{"compound": "Al2Te6Zn3", "space_group": "No. 146", "method": "PBEsol", "cell volume per atom [Å³ per atom]": 29}
{"compound": "Rh7Ga", "space_group": "Fm-3m", "method": "PBEsol", "remark": "doubtful", "DOS near EF (about ±0.2 eV) [states/eV per atom]": 1.090}
{"compound": "CuPd", "space_group": "No. 166", "method": "r²SCAN", "crystal density [g/cm³]": 10.52, "mean distance to the closest neighbouring atom [Å]": 2.631, "lattice parameter along the a axis [Å]": 2.705, "lattice parameter c [Å]": 12.70, "shortest interatomic distance involving Pd [Å]": 2.631}
{"compound": "AgGaS2", "space_group": "No. 166", "method": "r²SCAN", "cell volume per atom [Å³ per atom]": 20, "experimental value": "AgGaS2 (I-42d): volume 21.30 Å³/atom (diffraction)"}
{"compound": "B11 AuTi", "space_group": "No. 129", "method": "HSE06", "cell volume per atom [Å³ per atom]": 17, "experimental value": "AuTi (Pm-3m): volume 17.23 Å³/atom (diffraction)"}
{"compound": "Al4CdO8Zn", "space_group": "No. 216", "method": "TASK", "hole effective mass (harmonic mean over directions) [m_0]": 1.007}
{"compound": "BFe", "space_group": "No. 187", "system": "+2.25% biaxial strain in the (11-20) plane", "method": "r²SCAN", "lattice parameter along the a axis [Å]": 2.666, "lattice parameter c [Å]": 2.734, "crystal density [g/cm³]": 6.705, "mean distance to the closest neighbouring atom [Å]": 2.043, "shortest Fe–neighbor distance in the first coordination shell [Å]": 2.043, "longest Fe–X distance (X = first-shell neighbor) [Å]": 2.059, "experimental value": "unstrained BFe (Pnma): density 6.75 g/cm³"}
{"compound": "tetragonal scheelite LuNbO4", "method": "DD-r2SCANH", "theoretical energy band gap [eV]": 6.2}
{"compound": "Cd3Mg2S3Te2", "space_group": "No. 160", "system": "+0.8% uniaxial strain along [11-20]", "method": "HSE06", "wavenumber of the lowest-lying optical phonon at the Brillouin zone centre (negative if imaginary) [cm^-1]": 26.48}
{"compound": "Ba2SrCaSb2", "space_group": "P-4m2", "method": "PBEsol", "K0 [GPa]": 29}
{"compound": "Ag5Al4Zn3", "space_group": "No. 8", "method": "PBEsol", "remark": "doubtful: the cell and its end members may not have kept one structure", "mixing energy relative to Ag2Al and Zn2Al in the Cmcm structure [meV atom⁻¹]": -32.39}
{"compound": "Al2BNP2", "space_group": "No. 8", "system": "on the lattice of Ga2BNP2", "method": "vdW-DF2", "theoretical energy band gap [eV]": 0.9}
{"compound": "BClS", "space_group": "No. 11", "method": "LDA", "remark": "without LO-TO splitting", "maximum zone-center phonon frequency (no LO-TO splitting) [cm^-1]": 932}
{"compound": "Ti2VSi2", "space_group": "P4/mbm", "method": "HSE06", "theoretical energy band gap [eV]": 0.0}
{"compound": "LaPd2Sn", "space_group": "No. 166", "method": "rSCAN", "cell volume per atom [Å³ per atom]": 23}
{"compound": "H2SeTeY2", "space_group": "No. 187", "method": "r²SCAN", "hole effective mass (harmonic mean over directions) [m_0]": 0.237}
{"compound": "Al3NAs2", "space_group": "I-4m2", "method": "PET-OMat-S (machine-learned potential)", "cell volume per atom [Å³ per atom]": 18}
{"compound": "AuBa2FO2", "space_group": "No. 166", "method": "PBEsol", "remark": "without LO-TO splitting", "maximum zone-center phonon frequency (no LO-TO splitting) [cm^-1]": 595}
{"compound": "CInY2", "space_group": "No. 166", "method": "SevenNet-l3i5 (machine-learned potential)", "single-crystal elastic constant C44 [GPa]": 37.31, "Poisson's ratio (Voigt–Reuss–Hill average)": 0.284, "polycrystalline P-wave velocity [km s⁻¹]": 4.786, "polycrystalline transverse sound velocity [km s⁻¹]": 2.627, "Debye temperature (elastic) [K]": 308.6}
{"compound": "BaMg5P4", "space_group": "No. 164", "system": "+2.25% uniaxial strain along [1-100]", "method": "r²SCAN", "average transverse strain [%]": -0.649}
{"compound": "BaHgSb2Sr", "space_group": "No. 36", "method": "HSE06", "formation energy from the elements [eV per atom]": -1.0}
{"compound": "Cd2Zn5Te7", "space_group": "R3m", "method": "r²SCAN", "cell volume per atom [Å³ per atom]": 30}
{"compound": "AgI2Tl", "space_group": "No. 140", "system": "at 3 GPa", "method": "r²SCAN", "wavenumber of the lowest-lying optical phonon at the Brillouin zone centre (negative if imaginary) [cm^-1]": 26.72}
{"compound": "AsCa2MgP", "space_group": "No. 36", "system": "+0.8% biaxial strain in the (010) plane", "method": "r²SCAN", "strain energy per atom [meV atom⁻¹]": 0.996, "⟨σ∥⟩ (tension positive) [GPa]": 0.809}